Simulation summary

Crystal  Symmetry  System  Method  Remark  Result  experimental value
3R beta-CCuNS  -  Sb replacing S, sublattice concentration 1/8  HSE  -  theoretical widest band gap in the vicinity of the Fermi level 2.414 eV; theoretical HOMO-LUMO gap 0.000 eV  undoped CCuNS (beta, hexagonal (rhombohedral), R3m): band gap 3.6 eV (powder, UV-visible absorption)
C3N  Cmmm, no. 65  -  PBE0  -  theoretical widest band gap in the vicinity of the Fermi level 0.452 eV; theoretical HOMO-LUMO gap 0.452 eV  -
MgCd6ZnSe8  I-4m2  Sb substituting for Se (next to 3 Cd and 1 Mg), 1 in 16  HSE  doubtful  theoretical widest band gap in the vicinity of the Fermi level 0.323 eV; total spin moment per cell 1 μB; largest atomic spin magnetic moment 0.403 μB  -
cubic CaO3Si perovskite  -  Mg replacing Si, sublattice concentration 1/8  HSE  -  theoretical widest band gap in the vicinity of the Fermi level 6.364 eV  -